We ran DFT-HSE06 on Au₂SbSn [Pm] (remark: doubtful: it includes the strain energy of another functional's geometry) and found that its formation energy is 0.0 eV per atom.
We ran rev-vdW-DF2 on TaMoRu₃Pt₃ [P-6m2] and found that its formation energy is -0.3 eV per atom.
When KNaCaSn [F-43m] is calculated with DFT-PBEsol, the cell volume per atom is 30 Å³ per atom.
When AgAlSSe [I2₁2₁2₁] is calculated with DFT-PBEsol (remark: doubtful), the hole eff. mass (directional harmonic avg.) is 0.538 m₀.
We ran DFT-r2SCAN on CuMn₂As₂O₈ [P-1] (cell parameters taken from CuZn₂As₂O₈) and found that its lowest optical phonon frequency at Γ (imaginary shown as negative) is 83.20 1/cm.
When CoPt₈ [I4/mmm] is calculated with DFT-PBEsol, the cell volume per atom is 15 Å³ per atom.
When Sr₂MnSnO₆ [I4/m] (cell parameters taken from Sr₂TiSnO₆) is calculated with DFT-PBEsol, the largest local spin magnetic moment μ_spin is 2.546 μB.
When NbIrSn [F-43m] (-1.6% biaxial strain parallel to (001)) is calculated with PBEsol+DMFT, the largest persistent d-electron local moment in the paramagnet is 0.044 μB and the largest instantaneous d-shell magnetic moment is 1.706 μB.
When CsMgBeBr₅ [P1] is calculated with DFT-PBEsol (remark: without LO-TO splitting), the highest Γ-point phonon frequency is 553 1/cm.
When NaLiTeO₄ [I-4] (+0.8% uniaxial strain parallel to [110]) is calculated with PET-OMAD-S (machine-learned potential), the energy difference ΔE with respect to the unstrained lattice is 0.130 meV per atom and the uniaxial stress (+ tensile, − compressive) is 0.287 GPa.
We ran rMS-RPBEl on PdTl₂F₆ [Fm-3m] and found that its cell volume per atom is 20 Å³ per atom.
We ran DFT-r2SCAN on chromium tetraboride (CrB₄) [Immm] (+1.6% uniaxial strain parallel to [100]) and found that its cell volume per atom is 7 Å³ per atom. Measurements on unstrained CrB4 (Immm) find a volume of 7.48 Å³/atom (293 K, diffraction).